r²SCAN+rVV10 run on (010) orthorhombic LaYSe₃ surface [Fddd] finished: E_vac − E_VBM = 5.18 eV
r2SCAN run on CaBi4O9 [P2/c], (111) surface finished: E_vac − E_VBM = 6.60 eV
r²SCAN+U run on (100) cubic Cu₃Ge₂Ta₂O₁₂ surface [Pn3̄] finished: E_vac − E_VBM = 6.38 eV
r2SCAN run on (104) tetragonal Sr₂CdS₂F₂ surface [P4₂/nmc] finished: E_vac − E_VBM = 4.21 eV
r2SCAN run on (001) triclinic Fr₂Mo₂O₇ surface [P1̄] finished: E_vac − E_VBM = 7.09 eV
r²SCAN+rVV10 run on (0001) trigonal PbSbTeSeI surface [P321] finished: E_vac − E_VBM = 5.70 eV
r2SCAN run on (001) tetragonal Ba₂HfO₄ surface [I4/mmm] finished: E_vac − E_VBM = 3.82 eV
r2SCAN run on (010) monoclinic LiZnBeAlS₄ surface [Pc] finished: E_vac − E_VBM = 6.51 eV
r²SCAN+rVV10 run on (011̄2) rhombohedral AgAlS₂ surface [R3̄m] finished: E_vac − E_VBM = 6.33 eV
r2SCAN run on RbCuZrS3 [Pnma], (100) surface finished: E_vac − E_VBM = 1.44 eV
r2SCAN run on (101̄) monoclinic P₂O₅ surface [C2/c] finished: E_vac − E_VBM = 8.61 eV
r2SCAN run on NaBaGeTaO6 [F-43m], (110) surface finished: E_vac − E_VBM = 6.40 eV
r²SCAN+rVV10 run on Ca3Zn2As2Se2 [R-3m], (10-17) surface finished: E_vac − E_VBM = 4.10 eV
r2SCAN run on (101) anatase TiO₂ surface [I4₁/amd] finished: E_vac − E_VBM = 7.74 eV [measured: ionisation energy 8.07 eV ((101) face, photoelectron spectroscopy)]
r²SCAN+rVV10 run on (0001) trigonal SrLuMgGa₂S₆F surface [P312] finished: E_vac − E_VBM = 4.41 eV
r²SCAN+rVV10 run on (111) cubic Li₃GdN₂ surface [Ia3̄] finished: E_vac − E_VBM = 2.39 eV
r2SCAN run on Ge2SiO6 [P42/mnm], (110) surface finished: E_vac − E_VBM = 8.25 eV
r2SCAN run on SrLaScHfO6 [Pc], (010) surface finished: E_vac − E_VBM = 6.12 eV
r²SCAN+rVV10 run on (0001) triclinic PdMo₁₃S₂₆ surface [P1̄] finished: E_vac − E_VBM = 5.42 eV
r²SCAN+rVV10 run on (0001) rhombohedral KPa₃O₈ surface [R3̄m] finished: E_vac − E_VBM = 1.65 eV
r2SCAN run on (310) monoclinic LiCaB₉ surface [C2/m] finished: E_vac − E_VBM = 3.38 eV
r²SCAN+rVV10 run on Ba2PdHfO6 [Fm-3m], (100) surface finished: E_vac − E_VBM = 3.98 eV
r²SCAN+rVV10 run on MgCdS2 [I-42d], (102) surface finished: E_vac − E_VBM = 6.57 eV
r2SCAN run on (010) monoclinic Ag₂Cd₂InV₃O₁₂ surface [Cc] finished: E_vac − E_VBM = 6.30 eV
r2SCAN run on (100) orthorhombic Na₂Li₂Cu₆Mg₂As₄S₁₃ surface [I222] finished: E_vac − E_VBM = 5.09 eV
r²SCAN+rVV10 run on (112̄0) trigonal ordered BeTe₀.₂₅Se₀.₇₅ surface [P3m1] finished: E_vac − E_VBM = 5.35 eV
r²SCAN+U run on BeNiAl4O8 [P63mc], (11-20) surface finished: E_vac − E_VBM = 6.75 eV
r²SCAN+rVV10 run on (110) tetragonal ordered In₀.₅Al₀.₅Sb surface [I4̄2d] finished: E_vac − E_VBM = 4.95 eV
r2SCAN run on (101̄4) rhombohedral Ge₃Te₂O₁₂ surface [R3̄] finished: E_vac − E_VBM = 6.66 eV
r2SCAN run on (010) orthorhombic K₃Sr₂Ca₂Bi₃F₂₀ surface [Cmmm] finished: E_vac − E_VBM = 7.10 eV
r2SCAN run on (001) monoclinic Mg₁₂TeS₁₁ surface [P2₁/m] finished: E_vac − E_VBM = 3.99 eV
r²SCAN+rVV10 run on (201̄) monoclinic GdIn₆GaSe₂₀ surface [P2] finished: E_vac − E_VBM = 5.49 eV